First-principles data

We ran HSEsol on Ru3Pt3Ag4Cu4 in P-1, no. 2 (remark: doubtful: it includes the strain energy of another functional's geometry) and found that its formation energy referenced to the C2/m phases of Pt3Ag2Cu2 and Ru3Ag2Cu2 is 5.610 meV atom⁻¹. We ran r2SCAN on HfGeO4 in I4_1/a, no. 88 and found that its cell length a is 4.854 Å and its c-axis lattice parameter is 10.52 Å. In experiments on HfGeO4 (I41/a), a = 4.85, c = 10.5 Å (scheelite). We ran PBEsol on BaCaAg2SeTeF2 in Imm2, no. 44 and found that its formation energy referenced to the P4mm phases of Ba2Ag2SeTeF2 and Ca2Ag2SeTeF2 is 15.16 meV atom⁻¹. When the (11-20) surface of Co3AgCu3 in R3m (3.8 Å film) is calculated with PBEsol (remark: doubtful), the electron spin polarization in an energy window around E_F is -61.77 %. When La2Au3AgSi4 in P-4m2, no. 115 is calculated with HSE06, the electronic density of states near the Fermi level (within about 0.4 eV) is 0.263 states/eV per atom. When FeCo5Zn2 in I4/mmm, no. 139 is calculated with PBEsol (remark: without LO-TO splitting), the highest optical phonon frequency at Γ is 288 1/cm. We ran SG4 on PbCu2O2 in I4_1/amd, no. 141 and found that its atomic volume is 14.7 Å³ per atom. In experiments on PbCu2O2 (C2/c), the volume is 15.08 Å³/atom (diffraction). We ran MS-PBEl on SrCuO2 in P2_1/m, no. 11 and found that its electronic density of states near the Fermi level (within about 0.4 eV) is 0.169 states/eV per atom.